| Formula | Space group | Case | Method | Remark | Result | experiment |
|---|---|---|---|---|---|---|
| Sr₆SiGeO₂ | Imm2 | external pressure of 1 GPa | r2SCAN meta-GGA | - | longest Ge–neighbour distance in the first coordination sphere 3.957 Å; (V − V_0)/V_0 -1.881 % | - |
| TeO₂ | C2 | - | BEEF-vdW | doubtful: it relaxed to a cell whose proportions differ from the given one's by over 8% | volume per atom 17 Å^3/atom | TeO2 (P41212): volume 14.66 Å³/atom (diffraction) |
| Sn₆SiC | P3m1 | under biaxial strain of +1.5% in the (0001) plane | BEEF-vdW | - | volume per atom 31 Å^3/atom | - |
| Cs2TeN2 | R-3m | - | DFT-LDA | - | second-order elastic constant C13 6.14 GPa; second-order elastic constant C33 47.13 GPa; second-order elastic constant C44 6.83 GPa; Poisson's ratio from the Hill-averaged bulk and shear moduli 0.314; polycrystalline longitudinal sound velocity 2.370 km/s; aggregate shear-wave velocity V_S 1.235 km/s | - |
| TaNiGe | P63mc | - | r2SCAN meta-GGA | - | formation energy from the elements -0.4 eV atom⁻¹ | - |
| BeAg2SiTe4 | I-42m | - | r2SCAN meta-GGA | - | crystallographic density D_x 5.608 g/cm^3; average nearest-neighbour interatomic distance 2.578 Å; a-axis lattice constant 5.869 Å; lattice constant c 13.12 Å; mean bond length between the Si site and its 4 nearest neighbours 2.559 Å | - |
| potassium niobium oxide KNbO₃ | Amm2 | - | r2SCAN meta-GGA | - | volume per atom 13 Å^3/atom | volume 12.94 Å³/atom (diffraction) |
| lanthanum copper tin selenide La₃CuSnSe₇ | P6₃ | -4.5% [112̄0] uniaxial strain, lateral dimensions fixed | r2SCAN meta-GGA | - | computed minimum direct band gap 1.528 eV | - |
| Sc2InYN4 | C2/m | - | r2SCANh | - | computed bandgap 2.0 eV | - |
| NaHSe | P2₁/m | - | EV93 | doubtful | hole effective mass m_h* harmonically averaged over directions 0.825 m0 | - |
| Pd-Cd compound Pd₇Cd | Fm3̄m | +2.4% [110] uniaxial strain | MACE-MPA-0 (machine-learned potential) | - | strain energy E_s 2.885 meV per atom; uniaxial normal stress (compression negative) 2.237 GPa | - |
| SbP₃O₄F₄ | P1 | - | HSE06+D3(BJ) | - | computed bandgap 4.4 eV | - |
| Ca-Sn compound CaSn₂ | P3̄m1 | +3% [112̄0] uniaxial strain | r2SCAN meta-GGA | without LO-TO splitting | maximum zone-center phonon frequency (no LO-TO splitting) 164 1/cm | - |
| zinc aluminum selenide ZnAl₂Se₄ | I4̄ | - | DFT (PBEsol) | - | volume per atom 24 Å^3/atom | volume 23.58 Å³/atom (diffraction) |
| radium yttrium molybdenum oxide Ra₂YMoO₆ | Fm3̄m | under biaxial strain of -1.5% in the (001) plane | PET-MAD-S 1.6 (machine-learned potential) | - | softest optical mode frequency at q = 0 (negative if unstable) 34.71 1/cm | - |
| ErPdSb | F-43m | - | WC | - | magnetization M 0.9 μB per atom | - |
| Na₂CdSTe | P3m1 | +3.38% shear deformation between [11̄00] and [0001] | r2SCAN meta-GGA | - | softest optical mode frequency at q = 0 (negative if unstable) 73.68 1/cm | - |
| TiSi2-type RuAl₂ | - | external pressure of 8 GPa | DFT (PBEsol) | - | G_VRH 124.4 GPa; Young's modulus (Voigt–Reuss–Hill average) 312.7 GPa; Poisson's ratio from the Hill-averaged bulk and shear moduli 0.257; polycrystalline longitudinal sound velocity 7.634 km/s; aggregate shear-wave velocity V_S 4.368 km/s; θ_D^el 612.0 K | RuAl2 (orthorhombic TiSi2 type, Fddd) at ambient pressure: Debye temperature 520 K (ceramic, from elastic constants, ultrasonic pulse echo) |
| CoSi | Pnma | -1.2% biaxial strain in the (001) plane | r2SCAN meta-GGA | - | longest Co–neighbour distance in the first coordination sphere 2.359 Å; out-of-plane strain ε_⊥ for the (001) orientation 0.981 % | - |
| Ru-Ni-Cu-Al compound RuNiCuAl₃ | P4mm | - | DFT (PBEsol) | - | electronic DOS in a window of about ±0.2 eV centered on the Fermi energy 0.378 states/eV per atom; G_VRH 84.59 GPa; Young's modulus (Voigt–Reuss–Hill average) 217.3 GPa; second-order elastic constant C11 252.4 GPa; second-order elastic constant C12 121.8 GPa; second-order elastic constant C13 135.2 GPa | - |
| Pb2Cd2SSe3 | Pm | - | MACE-MPA-0 (machine-learned potential) | - | volume per atom 26 Å^3/atom | - |
| Ba-Sr-Pd-Ag compound BaSrPdAg | Amm2 | - | r2SCAN meta-GGA | - | volume per atom 31 Å^3/atom | - |
| cesium aluminum sulfide CsAlS₂ | C2/c | - | MACE-MPA-0 (machine-learned potential) | - | formation energy from the elements -1.4 eV atom⁻¹ | - |
| BaBi2O6 | P-31m | - | PET-OMat-S (machine-learned potential) | - | bulk elastic modulus 65 GPa | - |